Simulation summary

Q: What does r²SCAN give for VSr3N3 (Cmcm, #63)?
A: The formation energy is -1.1 eV/atom.

Q: What does r²SCAN give for TlGdS2 (R-3m, #166)?
A: The formation energy is -1.7 eV/atom.

Task: estimate the GGA-PBEsol result for Ga2ZnCuRh4 (I4mm, #107).
Answer: formation energy -0.5 eV/atom

Task: estimate the GGA-PBEsol result for Fe7Ti2 (Fmmm, #69).
Answer: formation energy -0.2 eV/atom

Q: What does r2SCAN+rVV10 give for CoIrZrHf (F-43m, #216) (remark: not the ground state)?
A: The formation energy is -0.7 eV/atom.

Q: What does WC give for MnLaO3 (Pm-3m, #221)?
A: The formation energy is -2.9 eV/atom.
In experiments on MnLaO3 (Pnma), the formation enthalpy is -1425 kJ/mol, or -2.954 eV/atom (298.15 K, experimental standard enthalpy).

Task: estimate the r2SCAN+rVV10 result for FeSi4O4 (Cmmm, #65).
Answer: formation energy -1.1 eV/atom

Task: estimate the rev-vdW-DF2 result for V3Ti2Se7Te3 (P3m1).
Answer: formation energy -0.8 eV/atom